Computed values

According to r2SCAN, Cu2 Pd1 Y3 [P4/mmm] has a formation energy of -0.46 eV/atom.
At the r2SCAN level, Co2 Ni1 Pd2 (112̄0) [R3m] (d_slab = 6.5 Å) (remark: doubtful: it includes the strain energy of another functional's geometry) shows a surface energy of 1.78 J/m2.
According to HSE06, Ge1 Pt1 Rh1 (110) [F4̄3m] (d_slab = 8.1 Å) has a work function of 4.98 eV.
According to vdW-DF3-opt2, Ni2 Ti3 Zr2 [C2/m] has a density of states within about 0.4 eV of the Fermi level of 1.218 states/eV per atom.
At the r2SCAN level, L21 Ni₂CuSb (110) (d_slab = 8.3 Å) shows a mean distance to the nearest neighbour of 2.477 Å, a distance between the film's outermost nuclei of 7.067 Å and a shortest distance between two atoms of 2.458 Å.
According to PBE0-1/3, bromine replacing chlorine in Cl4 F1 Ti1 Tl2 [P4/mmm] (sublattice concentration 1/16) has a calculated widest gap near the Fermi level of 3.865 eV, a calculated gap between filled and empty levels of 3.865 eV, a net spin moment of the cell of 4 μB and a largest spin moment on one atom of 0.767 μB.
At the N12-SX level, demicheleite-(Cl) (bismuth sulfochloride) [Pnma] shows a calculated widest gap near the Fermi level of 2.712 eV and a calculated gap between filled and empty levels of 2.712 eV. As measured, it has a band gap of 1.89 eV (experimental value quoted from Springer Materials).
According to r2SCAN, a (0001) slab of tin(II) bromide (SnBr₂) [P6₃/m] (d_slab = 8.8 Å) has a calculated smallest direct gap of 3.308 eV. In the lab, bulk SnBr2 (Pnma) shows a band gap of 3.5 eV (single crystal, 300 K, optical absorption).
At the r2SCAN level, Cr1 Ir4 (001) [I4/m] (d_slab = 5.7 Å) shows a surface energy of 2.84 J/m2.
According to r2SCAN, gallium replacing cadmium (site 3 of 3) in Cd3 S1 Se5 Zn3 [P3m1] (sublattice concentration 1/9) has a lattice constant a of 4.125 Å, a lattice constant c of 20.43 Å, a mean distance from the doped site to its 4 nearest neighbours of 2.462 Å and a change in volume per atom of -0.340 %.
At the r2SCAN level, Cr3Si-type Nb₃Rh shows a lattice constant a of 5.149 Å. Measurements on it find a = 5.132 Å.
At the N12 level, Ir5 Mo1 Ti4 (110) [P4/mmm] (d_slab = 8.1 Å) shows a calculated band gap of 0.00 eV.
According to PBEsol, Al2 Ba6 In1 Sn3 [Cm] has a density of states within about 0.4 eV of the Fermi level of 0.712 states/eV per atom and an energy of mixing from Ba2SnAl and Ba2SnIn in the R3m structure of 1.017 meV/atom.
According to r2SCAN, oxygen replacing nitrogen (site 4 of 7) in Al3 N7 Sc4 [Cm] (sublattice concentration 1/21) has a lattice constant a of 10.11 Å, a lattice constant b of 3.045 Å, a lattice constant c of 9.220 Å, a mean distance from the doped site to its 6 nearest neighbours of 2.229 Å and a change in volume per atom of -0.275 %.
At the r2SCAN level, the (100) surface of BaRu2Ge2 [Fddd] (6.3 Å film) shows a mean distance to the nearest neighbour of 2.561 Å, a distance between the film's outermost nuclei of 4.763 Å and a shortest distance between two atoms of 2.337 Å.
At the r2SCAN+SOC level, Si2 Ta1 Zr2 (100) [P4/mbm] (d_slab = 17.1 Å) shows a work function of 3.71 eV.
At the PBEsol level, Cu2 Ir1 Ni1 [P4mm] shows a lowest optical phonon at the zone centre (negative if imaginary) of 115.0 cm⁻¹.
At the PBEsol level, the (11-20) surface of MnMoP2 [P63/mmc] (6.4 Å film) shows a mean distance to the nearest neighbour of 2.214 Å, a distance between the film's outermost nuclei of 5.125 Å and a shortest distance between two atoms of 2.109 Å.
According to PET-OMat-S (machine-learned potential), Ir1 Rh1 Ta1 Zn1 [I4̄m2] has a shear modulus (Hill average) of 86.17 GPa, a Young's modulus (Hill average) of 229.7 GPa, an elastic constant C11 of 298.2 GPa, an elastic constant C12 of 171.3 GPa, an elastic constant C13 of 205.3 GPa and an elastic constant C33 of 306.8 GPa.
According to SevenNet-0 (machine-learned potential), ruthenium replacing iron in Fe1 Ni6 Rh1 [P4/mmm] (sublattice concentration 1/4) has a substitution energy of 0.61 eV.
At the r2SCAN+rVV10 level, palladium replacing ruthenium in Al2 Ru1 [I4/mmm] (sublattice concentration 1/16) shows a substitution energy of 0.78 eV.
According to HISS, the (110) surface of V3Mo [Fm-3m] (4.2 Å film) (remark: doubtful: it includes the strain energy of another functional's geometry) has a surface energy of 2.98 J/m2.
According to HSE06, polar orthorhombic hafnia (110) [Pca2₁] (d_slab = 10.9 Å) has an electron affinity of 1.40 eV. As measured, HfO2 (phase not stated) has an electron affinity of 2.7 eV.
According to sX-LDA, bismuth oxysulfide (Bi₂O₂S) [C2/c] has a calculated widest gap near the Fermi level of 1.774 eV and a calculated gap between filled and empty levels of 1.774 eV.
According to SG4, Ba1 Cs2 I4 (010) [C2/m] (d_slab = 10.2 Å) (remark: doubtful: it includes the strain energy of another functional's geometry) has a surface energy of 0.15 J/m2.
At the AM05 level, a film, in (101̄0) orientation, of Al1 La3 Pd6 Zn2 (ca. 10 Å thick, in the ordered crystal's own setting) shows a density of states within about 0.2 eV of the Fermi level of 0.561 states/eV per atom.
At the PBEsol level, Hg8Zn4Se6Te3S3 [Cm] shows a formation energy of -0.29 eV/atom.
At the BLYP level, Co1 Ga4 Ir1 Sc2 (010) [Amm2] (d_slab = 6.1 Å) shows a work function of 3.58 eV.
At the SevenNet-l3i5+D3(BJ) (machine-learned potential) level, a neutral krypton interstitial defect in Ge1 Na1 P1 [P3m1] (pure-element reservoirs, 72-atom supercell) shows a formation energy of 2.87 eV.
According to r2SCAN, Hf1 N7 Ti2 Zr4 [R3m] has a formation energy of -1.90 eV/atom.
At the PBEsol+DMFT level, the (100) surface of Ir2CoZn [I-4m2] (9.2 Å film) shows a largest lasting moment of a d shell in the paramagnet of 1.113 μB, a largest instantaneous moment of a d shell of 1.696 μB and a mass enhancement of the quasiparticles of 1.722.
At the HSE06 level, a neutral Sc-on-Ge antisite in ScCoNiGe2 [I-4m2] (25-atom cell) shows a density of states within about 0.4 eV of the Fermi level of 0.334 states/eV per atom, a spin polarisation near the Fermi level of 5.54 %, a net spin moment of the cell of 7.504 μB and a largest spin moment on one atom of 1.661 μB.